According to PBEsol, MnAs (space group #194) (constrained to the MnSb lattice) has a total magnetic moment per atom of 1.77 μB/atom. When unstrained MnAs (P63/mmc) is measured, the saturation moment per atom is 1.65 μB (0 K, absolute saturation).

At the PBE level, a sheet of MnSSe shows a total magnetic moment per atom of 0.96 μB/atom.

According to PBEsol, Cr2Te3 (space group #163) ((0001) plane strained biaxially by +2%) has a total magnetic moment per atom of 1.21 μB/atom. Experiment gives unstrained Cr2Te3 (P-31c) a net moment of 0.8 μB/atom (from magnetisation measurements).

According to PBE, Cr2OTeBr2 (space group Pmm2) has a total magnetic moment per atom of 1.08 μB/atom.

According to AM05+SOC, CoPd (space group #123) has a total magnetic moment per atom of 1.13 μB/atom. As measured, CoPd (phase not stated) has a saturation moment per atom of 1.16 μB.

At the LDA level, NbV3S4Se4 (space group P3m1) (on the lattice of NbMo3S4Se4) shows a total magnetic moment per atom of 0.15 μB/atom.

According to r2SCAN, Ni3O2F4 (space group #31) (remark: not the ground state) has a total magnetic moment per atom of 0.89 μB/atom.

According to PBE, FeCoB2 (space group #119) (ε_biax = -2.25% in the (001) plane, all other strains zero) has a total magnetic moment per atom of 0.39 μB/atom.

At the LDA level, O3-NaCrO2 (uniaxially strained by -3% along [1-100]) (remark: not the ground state) shows a total magnetic moment per atom of 0.75 μB/atom.

According to PBEsol, CrTiCN (space group #160) ((0001) plane strained biaxially by -2%) (remark: doubtful) has a total magnetic moment per atom of 0.21 μB/atom.

At the PBE+U level, Sr4Co6SO16 (space group #42) shows a total magnetic moment per atom of 0.00 μB/atom.

According to optB88-vdW, Ti2Cr2AlN3 (space group P63mc) (-3% biaxial strain in the (0001) plane) (remark: doubtful: a reported test of magnetic order or of stability may not show what is said of it) has a total magnetic moment per atom of 0.43 μB/atom.

According to r2SCAN, LiCrVO5 (space group #31) has a total magnetic moment per atom of 0.25 μB/atom.

At the PBEsol level, BaSrMn2O5 (space group #26) (antiferromagnetic order between adjacent (010) planes) shows a total magnetic moment per atom of 0.00 μB/atom.

According to r2SCAN, CaFe2HfO6 (space group #155) has a total magnetic moment per atom of 0.84 μB/atom.

According to revPBE, CoCu2 (space group #164) has a total magnetic moment per atom of 0.50 μB/atom.